Calculations on I1 In1 (Cmcm) (+1.6% strain applied along the [010] axis) with r2SCAN meta-GGA yield a volume of 38.3 Å³ per atom. Experimentally, unstrained I1 In1 (Cmcm) has a volume of 37.20 Å³/atom (diffraction).